Sr3Al2O6 (space group I4/mmm) was studied in an estimate of Ce³⁺'s light (r2SCAN+U ΔSCF and a learned potential's force constants), where its estimated Stokes shift of Ce³⁺ equals 0.23 eV and its estimated width of each of Ce³⁺'s two emission bands at 300 K equals 213 meV. CaYO(BO3) (space group Pnma) was studied in an estimate of Ce³⁺'s light (r2SCAN+U ΔSCF and a learned potential's force constants), where its estimated Stokes shift of Ce³⁺ equals 0.45 eV and its estimated width of each of Ce³⁺'s two emission bands at 300 K equals 288 meV. BaGdCl5 (space group C2/c) was studied in an estimate of Ce³⁺'s light (PBEsol ΔSCF and a learned potential's force constants), where its estimated Stokes shift of Ce³⁺ equals 0.14 eV and its estimated width of each of Ce³⁺'s two emission bands at 300 K equals 149 meV. Sr3Sc4O9 (space group R3) was studied in an estimate of Ce³⁺'s light (r2SCAN+U ΔSCF and a learned potential's force constants), where its estimated Stokes shift of Ce³⁺ equals 0.62 eV and its estimated width of each of Ce³⁺'s two emission bands at 300 K equals 330 meV. Within an estimate of Ce³⁺'s light (PBEsol ΔSCF and a learned potential's force constants), Ca2SeCl2 (space group P-3m1) is found to have an estimated Stokes shift of Ce³⁺ of 0.29 eV and an estimated width of each of Ce³⁺'s two emission bands at 300 K of 207 meV. Within an estimate of Ce³⁺'s light (r2SCAN+U ΔSCF and a learned potential's force constants), Sr3SbBO3 (space group P63/mmc) is found to have an estimated Stokes shift of Ce³⁺ of 0.07 eV and an estimated width of each of Ce³⁺'s two emission bands at 300 K of 107 meV. Ca3Al2O6 (space group I4/mmm) (site: Ca1) was studied in an estimate of Ce³⁺'s light (r2SCAN+U ΔSCF and a learned potential's force constants), where its estimated Stokes shift of Ce³⁺ equals 0.25 eV and its estimated width of each of Ce³⁺'s two emission bands at 300 K equals 221 meV. BaGa2I6 (space group R3) was studied in an estimate of Ce³⁺'s light (PBEsol ΔSCF and a learned potential's force constants), where its estimated Stokes shift of Ce³⁺ equals 0.37 eV and its estimated width of each of Ce³⁺'s two emission bands at 300 K equals 232 meV. NaGdSe2 (space group R-3m) was studied in an estimate of Ce³⁺'s light (PBEsol ΔSCF and a learned potential's force constants), where its estimated Stokes shift of Ce³⁺ equals 0.19 eV and its estimated width of each of Ce³⁺'s two emission bands at 300 K equals 169 meV. Ba2P2S6 (space group P21/c) was studied in an estimate of Ce³⁺'s light (r2SCAN+U ΔSCF and a learned potential's force constants), where its estimated Stokes shift of Ce³⁺ equals 0.17 eV and its estimated width of each of Ce³⁺'s two emission bands at 300 K equals 161 meV. Within an estimate of Ce³⁺'s light (PBEsol ΔSCF and a learned potential's force constants), Sr3AlO4F (space group I4/mcm) (site: Sr2) is found to have an estimated Stokes shift of Ce³⁺ of 0.17 eV and an estimated width of each of Ce³⁺'s two emission bands at 300 K of 167 meV. Within an estimate of Ce³⁺'s light (r2SCAN+U ΔSCF and a learned potential's force constants), Sr3Ga2O6 (space group R-3) (site: Sr2) (remark: in a strongly distorted host) is found to have an estimated Stokes shift of Ce³⁺ of 0.42 eV and an estimated width of each of Ce³⁺'s two emission bands at 300 K of 260 meV. Y4Al2O9 (space group P21/c) was studied in an estimate of Ce³⁺'s light (r2SCAN+U ΔSCF and a learned potential's force constants), where its estimated Stokes shift of Ce³⁺ equals 0.19 eV and its estimated width of each of Ce³⁺'s two emission bands at 300 K equals 184 meV. Within an estimate of Ce³⁺'s light (PBEsol ΔSCF and a learned potential's force constants), KGdS2 (space group R-3m) is found to have an estimated Stokes shift of Ce³⁺ of 0.21 eV and an estimated width of each of Ce³⁺'s two emission bands at 300 K of 183 meV. Li2BaTe2 (space group P-3m1) was studied in an estimate of Ce³⁺'s light (r2SCAN+U ΔSCF and a learned potential's force constants), where its estimated Stokes shift of Ce³⁺ equals 0.08 eV and its estimated width of each of Ce³⁺'s two emission bands at 300 K equals 110 meV. BaLaGaO4 (space group P212121) was studied in an estimate of Ce³⁺'s light (r2SCAN+U ΔSCF and a learned potential's force constants), where its estimated Stokes shift of Ce³⁺ equals 0.37 eV and its estimated width of each of Ce³⁺'s two emission bands at 300 K equals 246 meV. BaSiF6 (space group F-43m) was studied in an estimate of Ce³⁺'s light (r2SCAN+U ΔSCF and a learned potential's force constants), where its estimated Stokes shift of Ce³⁺ equals 0.24 eV and its estimated width of each of Ce³⁺'s two emission bands at 300 K equals 190 meV. Gd2ZrO5 (space group C2/c) was studied in an estimate of Ce³⁺'s light (r2SCAN+U ΔSCF and a learned potential's force constants) (remark: in a strongly distorted host), where its estimated Stokes shift of Ce³⁺ equals 0.54 eV and its estimated width of each of Ce³⁺'s two emission bands at 300 K equals 306 meV. Within an estimate of Ce³⁺'s light (PBEsol ΔSCF and a learned potential's force constants), BaAl2Se4 (space group Cccm) is found to have an estimated Stokes shift of Ce³⁺ of 0.16 eV and an estimated width of each of Ce³⁺'s two emission bands at 300 K of 156 meV. NaGdCl4 (space group P-1) was studied in an estimate of Ce³⁺'s light (r2SCAN+U ΔSCF and a learned potential's force constants), where its estimated Stokes shift of Ce³⁺ equals 0.13 eV and its estimated width of each of Ce³⁺'s two emission bands at 300 K equals 139 meV. Within an estimate of Ce³⁺'s light (r2SCAN+U ΔSCF and a learned potential's force constants), Sr8Ga16S31 (space group P1) is found to have an estimated Stokes shift of Ce³⁺ of 0.31 eV and an estimated width of each of Ce³⁺'s two emission bands at 300 K of 217 meV. Within an estimate of Ce³⁺'s light (PBEsol ΔSCF and a learned potential's force constants), CaSiF6 (space group R-3) is found to have an estimated Stokes shift of Ce³⁺ of 0.11 eV and an estimated width of each of Ce³⁺'s two emission bands at 300 K of 137 meV. La9Al5S21 (space group R3) was studied in an estimate of Ce³⁺'s light (r2SCAN+U ΔSCF and a learned potential's force constants), where its estimated Stokes shift of Ce³⁺ equals 0.22 eV and its estimated width of each of Ce³⁺'s two emission bands at 300 K equals 184 meV. Ba2Mg(BO3)2 (space group R-3m) was studied in an estimate of Ce³⁺'s light (r2SCAN+U ΔSCF and a learned potential's force constants), where its estimated Stokes shift of Ce³⁺ equals 0.46 eV and its estimated width of each of Ce³⁺'s two emission bands at 300 K equals 306 meV.